Compound & Symmetry & Case & Method & Remark & Result & measured \\
\hline
SnF₂ (stannous fluoride) & No. 92 & (001) surface plane, slab thickness = 6.3 Å & DFT-PBE & - & mean distance to the closest neighbouring atom 2.206 Å; distance between the top and bottom atomic planes of the slab 3.740 Å; shortest interatomic distance 2.150 Å & - \\
TaNbO5 & C2/m & - & optB86b-vdW & - & calculated VBM–CBM gap 1.85 eV & - \\
(001) ordered Ge₀.₄Si₀.₆ surface & No. 12 & d_slab = 16.0 Å, hydrogen termination & HSE06@PBE & - & VBM depth below vacuum 5.04 eV & - \\
InGa5N6 & P3m1 & - & DFT (LDA) & - & cell length a 3.208 Å; c-axis lattice parameter 15.79 Å & - \\
alpha-tungsten trioxide & No. 129 & - & GW (G0W0 from PBE) & - & calculated VBM–CBM gap 1.17 eV & WO3 (P21/c): band gap = 2.6 eV \\
Ag₃Au & - & (111)-oriented film, thickness: approx. 9 Å & revPBE & doubtful & density of electronic states g(E) within roughly 0.2 eV on either side of the Fermi level 0.197 states/eV per atom & - \\
Be₃ZnO₄ & - & (010)-oriented film, ≈10-Å-thick layer, indices in the ordered crystal's lattice basis & DFT-PBE & - & cell length a 2.800 Å; unit-cell edge length b 7.273 Å; mean distance to the closest neighbouring atom 1.628 Å; geometric thickness (center to center of the outermost atoms) 9.063 Å & - \\
SnGe₂O₆ & No. 5 & - & rigid-ion Morse (force field) & - & K0 8 GPa & - \\
chalcopyrite-type zinc germanium phosphide & - & - & DFT-r2SCAN & - & volume per atom 19.9 A^3/atom & volume = 20.05 Å³/atom (diffraction) \\
(100) α-NbPd₃ surface & - & slab thickness = 5.8 Å & DFT-PBE & - & density of electronic states g(E) within roughly 0.2 eV on either side of the Fermi level 0.960 states/eV per atom & - \\
w-BN & P63mc & (10-10) surface, 11.0 Å film & DFT-PBE & - & electron affinity 2.59 eV & BN (cubic, F-43m): electron affinity = -0.3 eV \\
Fe (iron) & No. 225 & (111) surface plane, slab thickness = 5.9 Å & DFT-PBE & doubtful & density of electronic states g(E) within roughly 0.2 eV on either side of the Fermi level 1.636 states/eV per atom & - \\